compound; symmetry; system; functional; remark; result; measured
ZrO2; Pca21; +3% biaxial strain in the (010) plane; r²SCAN; -; calculated energy band gap 4.30 eV; unstrained ZrO2 (phase not stated): band gap 5.8 eV
CoPd2Ni9; No. 139; I4/mmm configuration, 67% heteroatomic pairs; EAM (force field); -; "v_t (polycrystal) 2.691 km/s; Θ_D (elastic) 395.7 K"; -
PdSiSe3; No. 12; +1% axial strain in the [100] direction; rev-vdW-DF2; -; calculated energy band gap 0.81 eV; -
Ga4Al2AsSb5; No. 5; +1% (001) biaxial strain, out-of-plane dimension fixed; PBEsol; doubtful: the gap is so narrow that the bands may be inverted; electron band mass 0.02 m_e; -
Pb4SnSTe4; No. 166; -; PBEsol; doubtful: the gap is so narrow that the bands may be inverted; electron band mass 0.12 m_e; -
LiCo2SbSe4; I-42m; -; r²SCAN; -; cell volume per atom 22.2 Å³/atom; -
Si3Ge6C; No. 160; -; PET-OMAD-S (machine-learned potential); -; "arithmetic mean of the Voigt and Reuss shear moduli 44.94 GPa; aggregate Young's modulus Y (VRH) 113.7 GPa; elastic tensor component C11 140.8 GPa; elastic tensor component C12 49.79 GPa; elastic tensor component C13 44.23 GPa; elastic tensor component C33 170.6 GPa"; -
stannic sulfide; -; free-standing 2D crystal, +1.2% equibiaxial in-plane strain; GLLB-SC; -; electron band mass 0.41 m_e; -
Ta3Mo5; No. 44; -; BEEF-vdW; -; formation enthalpy -0.15 eV/atom; -
ZrIrCuIn; F-43m; -; PET-OMat-S (machine-learned potential); -; formation enthalpy -0.42 eV/atom; -
LaZnGe; No. 194; -; rev-vdW-DF2; -; "elastic tensor component C33 105.6 GPa; elastic tensor component C44 55.47 GPa; ν (Hill average) 0.206; v_L (polycrystal) 4.666 km/s; v_t (polycrystal) 2.840 km/s; Θ_D (elastic) 326.4 K"; -
CdSn4Se5; No. 87; biaxial ε_∥ = -1.5%, (001) plane; PBEsol; -; strain perpendicular to the (001) plane 0.485 %; -
Ag2Au; P-3m1; -; r2SCAN+SOC; -; electronic density of states near the Fermi level (within about 0.2 eV) 0.262 states/eV per atom; -
SnTiO3; No. 167; -; M08-SO; -; calculated energy band gap 4.75 eV; SnTiO3 (R-3): band gap 1.82 eV (powder, diffuse reflectance)
ordered SnSe0.25S1.25Te0.5; No. 1; -; r2SCAN+D3(BJ); -; cell volume per atom 26.0 Å³/atom; -
ordered Sn0.5Ge1.5C; No. 156; -; HSE06; doubtful: it includes the strain energy of another functional's geometry; formation enthalpy 0.68 eV/atom; -